First-principles data

1. tetragonal Cs2SnCl5I [#107]: AM05 hole conductivity effective mass (directional harmonic mean) 1.138 m₀
2. tetragonal LiGaSnS4 [#82]: mBEEF hole conductivity effective mass (directional harmonic mean) 0.792 m₀
3. triclinic NaSeO4 [#2]: DFT-PBEsol (remark: doubtful) hole conductivity effective mass (directional harmonic mean) 7.719 m₀
4. monoclinic InGaSSe [#12]: r2SCAN+rVV10 hole conductivity effective mass (directional harmonic mean) 0.430 m₀
5. cubic Cu3AuI4 [#215]: DFT-PBEsol hole conductivity effective mass (directional harmonic mean) 0.283 m₀, isotropic shear modulus μ (Hill approximation) 12.78 GPa, Hill-averaged Young's modulus 35.21 GPa, ω_max(Γ) of the simulation cell 150.6 cm⁻¹, alloy formation enthalpy from the F-43m parent compounds CuI and AuI 6.742 meV per atom, isotropic Poisson ratio (VRH) 0.378
6. rhombohedral Sn4TeSeS6 [#160]: DFT (LDA) (remark: doubtful: the gap is so narrow that the bands may be inverted) hole conductivity effective mass (directional harmonic mean) 0.988 m₀
7. tetragonal xenon dibromide [#139]: rVV10 (remark: doubtful) hole conductivity effective mass (directional harmonic mean) 2.655 m₀
8. monoclinic ordered Si0.25Ge0.75N [#6]: DFT (LDA) hole conductivity effective mass (directional harmonic mean) 0.334 m₀
9. orthorhombic MgZn2SSe2 [#71]: DFT (r2SCAN) hole conductivity effective mass (directional harmonic mean) 0.460 m₀
10. ZnHfO3 [R3c]: r2SCAN+D3(BJ)-ATM hole conductivity effective mass (directional harmonic mean) 2.782 m₀
11. tetragonal Na2AuH5 [#107]: DFT (r2SCAN) hole conductivity effective mass (directional harmonic mean) 0.639 m₀
12. hexagonal Rb2NaP [#194]: DFT (LDA) (remark: doubtful) hole conductivity effective mass (directional harmonic mean) 1.047 m₀
13. monoclinic BaPbPtO3 [#12]: hybrid DFT (HSE06) (remark: doubtful: this method may have relaxed the cell to another structure than the given one) hole conductivity effective mass (directional harmonic mean) 1.464 m₀
14. hexagonal Cd2MnSe3 [#186]: HISS (remark: not the ground state) hole conductivity effective mass (directional harmonic mean) 0.365 m₀, maximum local spin moment 4.641 Bohr magnetons
15. monoclinic strontium tellurate [#13]: DFT-PBEsol hole conductivity effective mass (directional harmonic mean) 2.453 m₀
16. cubic Hf4Au4InGa3 [#215]: DFT-PBEsol hole conductivity effective mass (directional harmonic mean) 0.522 m₀, isotropic shear modulus μ (Hill approximation) 56.32 GPa, Hill-averaged Young's modulus 148.1 GPa, ω_max(Γ) of the simulation cell 194.0 cm⁻¹, alloy formation enthalpy from the F-43m parent compounds HfAuIn and HfAuGa 8.944 meV per atom, isotropic Poisson ratio (VRH) 0.315
17. tetragonal NaAlZrO4 [#82]: DFT-PBEsol hole conductivity effective mass (directional harmonic mean) 3.392 m₀, isotropic shear modulus μ (Hill approximation) 20.01 GPa, Hill-averaged Young's modulus 51.20 GPa, elastic tensor component C11 67.24 GPa, elastic tensor component C12 26.41 GPa
18. Ca2ScTaO6 [I4/m]: WC (remark: doubtful) hole conductivity effective mass (directional harmonic mean) 0.788 m₀
19. monoclinic Ba3Ca2SnS6 [#5]: hybrid DFT (HSE06) (remark: doubtful) hole conductivity effective mass (directional harmonic mean) 1.151 m₀
20. trigonal B2NP [#156]: SCAN hole conductivity effective mass (directional harmonic mean) 0.326 m₀
21. tetragonal BeAg2GeS4 [#121]: DFT (LDA) hole conductivity effective mass (directional harmonic mean) 0.300 m₀, isotropic shear modulus μ (Hill approximation) 28.33 GPa, Hill-averaged Young's modulus 76.22 GPa, elastic tensor component C11 95.44 GPa, elastic tensor component C12 67.84 GPa
22. tetragonal titanium orthosilicate [#82]: DFT (r2SCAN) (remark: doubtful) hole conductivity effective mass (directional harmonic mean) 1.655 m₀
23. tetragonal K2NaOI [#123]: DFT (r2SCAN) (remark: doubtful) hole conductivity effective mass (directional harmonic mean) 1.474 m₀
24. tetragonal Na2Ag2Br3I [#123]: DFT (r2SCAN) hole conductivity effective mass (directional harmonic mean) 0.485 m₀, ω_max(Γ) of the simulation cell 201.4 cm⁻¹
25. tetragonal lanthanum phosphate [#88]: DFT-PBEsol hole conductivity effective mass (directional harmonic mean) 2.660 m₀, isotropic shear modulus μ (Hill approximation) 43.82 GPa, Hill-averaged Young's modulus 119.7 GPa, elastic tensor component C11 227.0 GPa, elastic tensor component C12 119.8 GPa, elastic tensor component C13 110.2 GPa [measured: LaPO4 (P21/c): Young's modulus = 133 GPa (polycrystal); LaPO4 (monazite, P21/c): shear modulus = 52 GPa]
26. monoclinic In2Ga2Te5S [#8]: r2SCAN+rVV10 hole conductivity effective mass (directional harmonic mean) 0.498 m₀, alloy formation enthalpy from the Cmc21 parent compounds InGaS3 and InGaTe3 42.81 meV per atom
27. orthorhombic MgCd2SSe2 [#36]: vdW-DF2 hole conductivity effective mass (directional harmonic mean) 0.345 m₀
28. monoclinic Cs2HgPbS4 [#5]: AK13 (remark: doubtful) hole conductivity effective mass (directional harmonic mean) 4.247 m₀
29. orthorhombic CaMgHf2O6 [#44]: DFT-PBEsol hole conductivity effective mass (directional harmonic mean) 1.002 m₀, isotropic shear modulus μ (Hill approximation) 89.71 GPa, Hill-averaged Young's modulus 230.2 GPa, isotropic Poisson ratio (VRH) 0.283, polycrystalline P-wave velocity 6.473 km/s
30. orthorhombic Y2Sc2AlN5 [#71]: DFT-PBEsol (remark: doubtful: the gap is so narrow that the bands may be inverted) hole conductivity effective mass (directional harmonic mean) 0.379 m₀
31. trigonal TiSiC2 [#156]: OFR2 hole conductivity effective mass (directional harmonic mean) 0.399 m₀
32. tetragonal Tl2HSI [#99]: DFT (r2SCAN) hole conductivity effective mass (directional harmonic mean) 0.442 m₀